crystal & symmetry & system & method & remark & highest phonon wavenumber at q = 0 (without LO–TO splitting) [cm^-1] & experimental value \\
\hline
Zr$_{2}$NbPd intermetallic & P4/mmm, tetragonal & - & PBEsol & without LO-TO splitting & 206 & - \\
titanium molybdenum silicide Ti$_{3}$MoSi$_{2}$ & Fmm2, orthorhombic & uniaxially strained by +2% along [010], zero transverse strain & PBEsol & without LO-TO splitting & 459 & - \\
HgBe3S2Te2 & P3m1 & - & r²SCAN & without LO-TO splitting & 720 & - \\
MgS$_{2}$TeZn$_{2}$ & P3m1, trigonal & - & PBEsol & without LO-TO splitting & 339 & - \\
magnesite (MgCO3) & R-3c & at 10 GPa & PBEsol & without LO-TO splitting & 1493 & MgCO3 (R-3c) at ambient pressure: highest zone-centre phonon = 1446 cm⁻¹ (single crystal, Raman) \\
CrFe2Pd2 & I4/mmm & at 1.5 GPa & PET-OMat-S (machine-learned potential) & without LO-TO splitting & 252 & - \\
ScRu2P2 & I4/mmm & - & PET-MAD-S 1.6 (machine-learned potential) & without LO-TO splitting & 464 & - \\
Al$_{2}$MgSe$_{4}$ spinel & - & - & r²SCAN & without LO-TO splitting & 371 & - \\